DFT-LDA run on orthorhombic VWSe4 (Cmmm, orthorhombic), using the NbWSe4 cell parameters finished: density of states within about 0.2 eV of the Fermi energy = 0.890 states/eV per atom, spin polarisation near the Fermi level = 15.55 %, highest spin moment of any atom = 0.550 μ_B
LAK run on Au (Fm-3m) finished: density of states within about 0.2 eV of the Fermi energy = 0.279 states/eV per atom, mean magnitude of the group velocity on the Fermi surface = 14.31 10⁵ m/s, Voigt–Reuss–Hill shear modulus = 11.69 GPa, E_VRH = 33.76 GPa, second-order elastic constant C11 = 110.2 GPa, second-order elastic constant C12 = 95.73 GPa [experiment: shear modulus 27 GPa (polycrystal, pure, annealed), Young's modulus 78 GPa (fcc), C11 192.9 GPa (fcc, single crystal, 298 K), C12 169.7 GPa (single crystal, 0 K)]
GGA-PBE run on NaLiNi2O4 (C2/m), +1% biaxial strain in the (001) plane (remark: doubtful) finished: density of states within about 0.2 eV of the Fermi energy = 0.187 states/eV per atom, spin polarisation near the Fermi level = 97.73 %
optB88-vdW run on monoclinic MoReS4 (Cm, monoclinic) finished: density of states within about 0.2 eV of the Fermi energy = 0.504 states/eV per atom
GGA-PBE run on tetragonal BaAl2PbO6 (P4/mmm, tetragonal), at 1.5 GPa finished: density of states within about 0.2 eV of the Fermi energy = 0.465 states/eV per atom
revPBE run on trigonal IrCo2Ag (P3m1, trigonal) finished: density of states within about 0.2 eV of the Fermi energy = 0.860 states/eV per atom, mean magnitude of the group velocity on the Fermi surface = 3.357 10⁵ m/s, spin polarisation near the Fermi level = -16.57 %, highest spin moment of any atom = 1.808 μ_B
LAK run on InGaNSb (Pmm2) finished: density of states within about 0.2 eV of the Fermi energy = 0.276 states/eV per atom, mean magnitude of the group velocity on the Fermi surface = 7.825 10⁵ m/s
GGA-PBE run on tetragonal HfTaC2 (P4/mmm, tetragonal), using the VTaC2 cell parameters finished: density of states within about 0.2 eV of the Fermi energy = 0.243 states/eV per atom, mean magnitude of the group velocity on the Fermi surface = 8.379 10⁵ m/s
r²SCAN run on monoclinic Pt3NiGeSi3 (Pm, monoclinic) finished: density of states within about 0.2 eV of the Fermi energy = 0.252 states/eV per atom
PW91 run on Co (Fm-3m) finished: density of states within about 0.2 eV of the Fermi energy = 1.190 states/eV per atom, mean magnitude of the group velocity on the Fermi surface = 3.693 10⁵ m/s, spin polarisation near the Fermi level = -73.74 %, highest spin moment of any atom = 1.717 μ_B [experiment: Co (cubic close-packed (fcc), nanocrystalline, Fm-3m): ordered moment 1.8 μB (film, 21.6 nm, for Co, 300 K, SQUID magnetometry)]
AM05 run on CaF2-type NiSi2, (001) in-plane biaxial strain of -1.5% finished: density of states within about 0.2 eV of the Fermi energy = 0.293 states/eV per atom, mean magnitude of the group velocity on the Fermi surface = 6.406 10⁵ m/s, strain energy per atom = 2.865 meV/atom, mean biaxial stress (tension positive) = -2.541 GPa
GGA-PBEsol run on rhombohedral TaVWC2 (R3m, rhombohedral), using the HfVWC2 cell parameters finished: density of states within about 0.2 eV of the Fermi energy = 0.658 states/eV per atom, orientationally averaged unscreened plasma frequency = 5.553 eV, bare in-plane plasma frequency ω_p,ab = 5.197 eV, intraband plasma frequency ω_p (E ∥ c) = 6.205 eV, ρ_0λ averaged over transport directions = 7.812 10⁻¹⁶ Ω m², (ρλ)_ab = 8.482 10⁻¹⁶ Ω m²
PBEsol+SOC run on Sn2Si5Ge (P3m1) finished: density of states within about 0.2 eV of the Fermi energy = 0.077 states/eV per atom
vdW-DF2 run on tetragonal FePd3 (P4/mmm, tetragonal), using the FeCo3 cell parameters finished: density of states within about 0.2 eV of the Fermi energy = 0.740 states/eV per atom, mean magnitude of the group velocity on the Fermi surface = 4.869 10⁵ m/s, spin polarisation near the Fermi level = 0.52 %, highest spin moment of any atom = 2.493 μ_B [experiment: unstrained FePd3 (Cu3Au type, Pm-3m): ordered moment 2.7 μB (for Fe)]
GGA-PBE run on high-temperature hexagonal CsCuCl3 (P63/mmc) finished: density of states within about 0.2 eV of the Fermi energy = 0.817 states/eV per atom, spin polarisation near the Fermi level = -98.53 %, highest spin moment of any atom = 0.531 μ_B [experiment: CsCuCl3 (P6122): ordered moment 0.58 μB (for Cu, at 4.2 K, by neutron diffraction, on a single crystal)]
rSCAN run on LiRh2Si2 (P4/mbm) finished: density of states within about 0.2 eV of the Fermi energy = 0.217 states/eV per atom